Computed values

When Nd3Ni6Si2 (space group Im-3m) is calculated with r²SCAN, the volume per atom is 16.0 Å³/atom. We ran r2SCAN+rVV10 on RbCaAl3Si5O16 (space group P3) and found that its volume per atom is 13.8 Å³/atom. When C15 ZrW2 is calculated with r²SCAN, the volume per atom is 18.5 Å³/atom. In the lab, it shows a volume of 18.36 Å³/atom (diffraction). When NaLa2Lu3 (space group P-6m2) is calculated with r²SCAN, the volume per atom is 33.2 Å³/atom. When Y2Zr4O11 (space group Cm) is calculated with r²SCAN, the volume per atom is 12.2 Å³/atom. When KBe4P3 (space group R-3m) is calculated with r²SCAN, the volume per atom is 15.6 Å³/atom. When Mg2Ti9N10 (space group P-3m1) is calculated with r²SCAN, the volume per atom is 10.1 Å³/atom. We ran PBEsol on Ni3SeS (space group R3) and found that its volume per atom is 13.6 Å³/atom. We ran HSE06 on AgHg2GaSe4 (space group I-4) and found that its volume per atom is 27.2 Å³/atom. We ran r²SCAN on Ti3N2 (space group Cmcm) and found that its volume per atom is 11.2 Å³/atom. We ran vdW-DF3-opt2 on Sn3Ta2S4 (space group R-3m) and found that its volume per atom is 21.6 Å³/atom. We ran r2SCAN+rVV10 on Ba2LaAlO5 (space group Fmmm) and found that its volume per atom is 15.6 Å³/atom. When BaCa8Ga9Ta3Si6O42 (space group C2) is calculated with r2SCANh, the volume per atom is 12.5 Å³/atom. We ran r2SCAN+rVV10 on K2LaCo4Ge4 (space group I4/mmm) and found that its volume per atom is 19.9 Å³/atom. We ran r2SCAN+rVV10 on CuIn3P2Te2 (space group P-4m2) and found that its volume per atom is 27.6 Å³/atom. We ran r2SCAN+rVV10 on AgW2Se2S2I (space group Pc) and found that its volume per atom is 23.2 Å³/atom. When Hf21TlC14Sb13N (space group R3) is calculated with r²SCAN, the volume per atom is 20.7 Å³/atom. When Rb2Si3O7 (space group P6_3/mmc) is calculated with r²SCAN, the volume per atom is 12.8 Å³/atom. We ran r²SCAN on LiZnAsO4 (space group Pnma) and found that its volume per atom is 10.9 Å³/atom. When NaCa2LaFe2O6(TeO3) (space group P2_1) is calculated with r²SCAN, the volume per atom is 14.0 Å³/atom. When CuV2O6 (space group P-1) is calculated with r2SCAN+U, the volume per atom is 12.2 Å³/atom. We ran r2SCAN+rVV10 on CsCaYTe3 (space group P2_1/m) and found that its volume per atom is 36.9 Å³/atom. We ran PBEsol on ZrMo3N6 (space group P63/mcm) and found that its volume per atom is 10.2 Å³/atom. We ran r²SCAN on KHf4Ta5C8Sb2 (space group R-3m) and found that its volume per atom is 14.2 Å³/atom.